First-principles data

When Sb2V2P3Cl3 (space group Pmm2) (pressurized to 2 GPa) is calculated with DFT (PBE), the density of states within about 0.2 eV of the Fermi energy is 0.682 states/eV per atom, the electron spin polarization in an energy window around E_F is 33.28 % and the largest single-site spin moment (m_max) is 1.535 μB.
We ran DFT (PBEsol) on trinickel carbide (Ni3C) (space group Pnma) (+3.6% [001] uniaxial strain) and found that its V/N is 9 Å³/atom.
When WMo3STe7 (space group Pm) is calculated with r²SCAN+D3(BJ), the density of states within about 0.4 eV of the Fermi energy is 0.282 states/eV per atom.
When the bismuth scandium iron oxide Bi2ScFeO6 (space group R3) is calculated with r2SCAN meta-GGA (remark: doubtful: it includes the strain energy of another functional's geometry), the E_f is -2.0 eV per atom.
We ran PBE+D3(BJ) on ordered MoS0.5Se1.5 (space group P3m1) (remark: without LO-TO splitting) and found that its highest-frequency Γ mode without LO–TO splitting is 432 cm⁻¹.
We ran DFT (PBE) on Li2BiNbO6 (space group R3) (+2% biaxial strain in the (10-10) plane, other dimensions held) (remark: doubtful) and found that its effective mass of electrons is 0.82 m0.
We ran DFT (PBE) on NiAg3 (space group Pm-3m) (on the lattice of PtAg3) and found that its magnetic moment is 0.0 Bohr magnetons per atom.
We ran SevenNet-l3i5 (machine-learned potential) on ordered BiTa0.5Nb1.5Ge2Sb (space group I4mm) and found that its E_f is -0.2 eV per atom.
When ordered Hf0.4Zr0.6Se2 (space group C2/m) is calculated with DFT (PBEsol) (remark: doubtful), the density of states within about 0.4 eV of the Fermi energy is 0.339 states/eV per atom.
In the lab, BP (sphalerite, F-43m) shows a density of 2.9 g/cm³ (low-temperature form). We ran rev-vdW-DF2 on BP (space group P-6m2) and found that its density is 2.175 g cm⁻³, its average nearest-neighbor distance is 1.853 Å, its a-axis length is 3.210 Å, its cell length c is 7.150 Å and its average distance from the P site to its 3 nearest neighbors is 1.853 Å.
When ordered PtS0.75Se0.75Te0.5 (space group Pm) is calculated with DFT (PBE), the density of states within about 0.4 eV of the Fermi energy is 0.232 states/eV per atom.
When ordered InP0.8As0.2 (space group I-4) is calculated with DFT (PBE) (remark: doubtful: the gap is so narrow that the bands may be inverted), the reciprocal of the direction-averaged inverse hole effective mass is 0.063 m0.
When zinc silicon nitride (ZnSiN2) (space group P-6m2) (pressurized to 1.5 GPa) is calculated with PBE+rVV10L, the density of states within about 0.2 eV of the Fermi energy is 0.268 states/eV per atom and the average Fermi velocity is 5.106 10⁵ m/s.
We ran WC on ordered Ta1.5Nb0.5O5 (space group Amm2) and found that its calculated lowest direct bandgap is 2.489 eV.
When ordered PbHf0.5Ti0.5O3 (space group P4/mmm) is calculated with SCAN (remark: doubtful), the effective mass of electrons is 0.79 m0.
We ran DFT (PBEsol) on GeSn2N4 (space group P21/m) (-1.5% [001] uniaxial strain) and found that its V/N is 15 Å³/atom.
When ordered Cd0.875Zn0.125S (space group P3m1) (ε_biax = +0.8% in the (11-20) plane) is calculated with DFT-LDA, the reciprocal of the direction-averaged inverse hole effective mass is 0.294 m0, the total energy per atom referenced to zero strain is 0.869 meV/atom and the direction-averaged in-plane stress σ_ip (positive for tension) is 0.737 GPa.
We ran DFT (PBE) on the lead zirconium tin oxide Pb2ZrSnO6 (space group Fm-3m) (pressurized to 5 GPa) and found that its calculated lowest direct bandgap is 2.607 eV.
When the scandium copper indium oxide ScCu2InO4 (space group P-3m1) (ε_biax = -2% in the (0001) plane) is calculated with DFT (PBE), the effective mass of electrons is 0.48 m0.
When YbAu2In (Fm-3m) is measured, the volume is 20.18 Å³/atom (diffraction). When L21 YbAu2In is calculated with CHGNet 0.3.0 (machine-learned potential), the V/N is 21 Å³/atom.
When the gold manganese silicide AuMnSi (space group F-43m) is calculated with DFT (PBE), the lowest Γ-point phonon frequency excluding acoustic modes (imaginary reported as negative) is 196.0 cm⁻¹.
When H2ZnSiO4 (space group Pm) (in the unit cell of H2CdSiO4) is calculated with r²SCAN+D3(BJ), the calculated lowest direct bandgap is 3.275 eV.
When the lead tin telluride Pb4Sn3Te7 (space group C2/m) (uniaxially strained by +3% along [100], zero transverse strain) is calculated with HSE06@PBE, the calculated lowest direct bandgap is 0.675 eV.
When TiTaSi4 (space group P21/m) (P21/m order with 67% unlike pairs) is calculated with PET-OMat-S (machine-learned potential), the V/N is 15 Å³/atom.
Measurements on unstrained CdTe (F-43m) find a highest zone-centre phonon of 141 cm⁻¹ (Raman scattering). When cubic cadmium(II) telluride (space group F-43m) (+3.6% [001] uniaxial strain) is calculated with rSCAN (remark: without LO-TO splitting), the highest-frequency Γ mode without LO–TO splitting is 137 cm⁻¹.
In the lab, TaIr3 (Pm-3m) shows a volume of 14.67 Å³/atom (diffraction). We ran DFT (PBEsol) on L12 TaIr3 (space group Pm-3m) and found that its V/N is 15 Å³/atom.
When W3Al intermetallic (space group Immm) is calculated with r²SCAN+rVV10, the density of states within about 0.2 eV of the Fermi energy is 0.609 states/eV per atom and the average Fermi velocity is 4.271 10⁵ m/s.
We ran PET-OMAD-S (machine-learned potential) on Zr5Al2C3 (space group R-3m) (-3% uniaxial strain along [11-20]) and found that its total energy per atom referenced to zero strain is 10.38 meV/atom and its uniaxial tensile stress (negative in compression) is -6.912 GPa.
We ran HSE06@PBE on the strontium aluminum zirconium oxide SrAl6ZrO12 (space group C2) (ε_biax = -2% in the (100) plane) and found that its calculated bandgap is 5.6 eV.
When MgCd5S6 (space group P31m) (+1% uniaxial strain along [0001]) is calculated with PET-OMat-S (machine-learned potential), the total energy per atom referenced to zero strain is 0.466 meV/atom and the uniaxial tensile stress (negative in compression) is 0.609 GPa.
We ran DFT (PBE) on Ni2PCl (space group P-4m2) and found that its a-axis length is 3.109 Å, its cell length c is 6.589 Å, its density is 4.793 g cm⁻³, its average nearest-neighbor distance is 2.215 Å, its distance from chlorine to the closest atom in its first coordination shell is 2.371 Å and its maximum distance from Cl to its first-shell neighbors is 2.371 Å.
We ran PBE+U on Gd5Ru3Ga2 intermetallic (space group I213) and found that its E_f is -0.4 eV per atom.